compound & space group & case & functional & remark & result & measured \\
\hline
MnPtGe & P6₃/mmc & ferromagnetically ordered & r2SCAN meta-GGA & - & magnetic moment per atom 1.35 μ_B/atom & MnPtGe (P-62c): saturation moment per atom 1.1 μB (powder, 1.8 K, SQUID magnetometry) \\
tetragonal thallium monosulfide & I4/mcm & P = 2 GPa & DFT-LDA & - & mean atomic volume 23.2 Å³/atom & TlS (I4/mcm) at ambient pressure: volume 25.76 Å³/atom (diffraction) \\
In₂Ga₃AlSb₆ & Pmm2 & biaxial ε∥ = -2.4%, (100) plane & DFT (PBEsol) & - & mean atomic volume 29.8 Å³/atom & - \\
Ge₇C & P4̄3m & - & r2SCAN meta-GGA & doubtful: it includes the strain energy of another functional's geometry & E_form 0.31 eV per atom & - \\
GeC₇ & P4̄3m & - & DFT (PBE) & - & lowest optical-branch frequency at the BZ center (negative for an imaginary mode) 396.4 cm⁻¹; ⟨ε∞⟩ 6.683; static refractive index n(0) averaged over directions 2.585; birefringence n∥ − n⊥ relative to the optic axis 0.000 & - \\
perovskite yttrium orthochromite & - & biaxial ε∥ = -1%, (001) plane & WC & not the ground state & magnetic moment per atom 0.60 μ_B/atom & - \\
2H-carborundum & - & - & optB88-vdW & - & bulk elastic modulus 212 GPa & SiC (phase not stated): bulk modulus 224 GPa \\
ordered Zr₀.₅Ti₀.₅GeSi & C2 & biaxial ε∥ = +3%, (001) plane & DFT (PBEsol) & - & theoretical Eg 0.00 eV & - \\
WTi₂VO₈ & C2/m & - & DFT (PBE) & - & minimum first-shell distance around O 1.940 Å; distance from O to its farthest first-shell neighbor 2.041 Å & - \\
Li₅AgO₂S & P4/mmm & - & optB88-vdW & - & effective mass of electrons 0.96 mₑ & - \\
Cd₆Se₅Te & Cm & biaxial ε∥ = +2.25%, (010) plane & DFT-LDA & - & theoretical Eg 0.00 eV & - \\
In₃BP₄ & P4̄3m & - & GFN1-xTB (tight binding) & - & mean atomic volume 22.4 Å³/atom & - \\
RuIr & P6̄m2 & - & DFT (PBEsol) & - & a-axis length 2.705 Å; c lattice constant 4.317 Å; density 17.81 g/cc; nearest-neighbor distance averaged over all atoms 2.664 Å & - \\
KCaHfNbO₆ & F4̄3m & - & HSE06 hybrid DFT & - & theoretical Eg 3.90 eV & - \\
Ga₂NSb & P3m1 & - & DFT (PBEsol) & - & mean atomic volume 18.7 Å³/atom & - \\
CoNiSi4 & C2/m & -4.5% biaxial strain in the (010) plane & DFT-LDA & - & density of states within about 0.4 eV of the Fermi energy 0.203 states/eV per atom; E(ε) − E(0) 64.09 meV/atom; direction-averaged in-plane stress σip (positive for tension) -20.19 GPa & - \\